Simulation summary

Cr2RuS5 [P-1, #2] | r2SCAN+rVV10 | volume per atom 16.0 Å3/atom
La2ZnRhSe6 [P-1, #2], non-spin-polarized | r2SCAN+rVV10 | volume per atom 22.7 Å3/atom
CeIr2 [Fd-3m], no spin | r2SCAN meta-GGA | volume per atom 18.1 Å3/atom
K4Ag3SnF14 [R-3m, #166] | r2SCAN meta-GGA | volume per atom 17.0 Å3/atom
LaSmSiO5 [P212121, #19] | r2SCAN meta-GGA | volume per atom 14.1 Å3/atom
PdScTe3 [C2/m] | r2SCAN+rVV10 | volume per atom 27.7 Å3/atom
Co2CuGe3 [P63/mcm, #193] | r2SCAN meta-GGA | volume per atom 14.0 Å3/atom
tungsten monocarbide (WC) [I41md, #109] | r2SCAN meta-GGA | volume per atom 10.4 Å3/atom [experiment: WC (P-6m2): volume 10.38 Å³/atom (diffraction)]
Sr2Ge2Si [Cmcm, #63] | r2SCAN meta-GGA | volume per atom 25.8 Å3/atom
RhSCl [P3m1, #156] | r2SCAN meta-GGA | volume per atom 20.4 Å3/atom
RhSb [Pnma], no spin | r2SCAN+rVV10 | volume per atom 18.9 Å3/atom [experiment: RhSb (Pnma): volume 18.23 Å³/atom (diffraction)]
AuNO3 [Cmcm, #63] | r2SCAN meta-GGA | volume per atom 15.9 Å3/atom
CaBi [P63/mmc, #194] | r2SCAN meta-GGA | volume per atom 34.3 Å3/atom
Sc4PtGa3 [Amm2, #38] | revTPSS | volume per atom 18.9 Å3/atom
Ga2C [P21/m, #11] | r2SCAN meta-GGA | volume per atom 17.2 Å3/atom
Bi2NiS5 [P1, #1] | r2SCAN+rVV10 | volume per atom 22.8 Å3/atom
Na3FeMo2O9 [R3m, #160] | r2SCAN+U | volume per atom 13.6 Å3/atom
TiTa3C [P21/m, #11] | r2SCAN meta-GGA | volume per atom 15.6 Å3/atom
MnFeSc2O6 [P21/m] | r2SCAN+U | volume per atom 11.1 Å3/atom
TiGeMoO6 [Cmmm, #65] | r2SCAN+U | volume per atom 10.4 Å3/atom
cubic perovskite SrCuO3 | r2SCAN meta-GGA | volume per atom 11.2 Å3/atom
Nd(CO3)2 [C2/c, #15] | r2SCAN meta-GGA | volume per atom 11.9 Å3/atom
LaMoN3 [R3c] | r2SCAN meta-GGA | volume per atom 13.1 Å3/atom
ordered Sr1.5Ca0.5RuH6 [P-4m2, #115] | r2SCAN meta-GGA | volume per atom 11.7 Å3/atom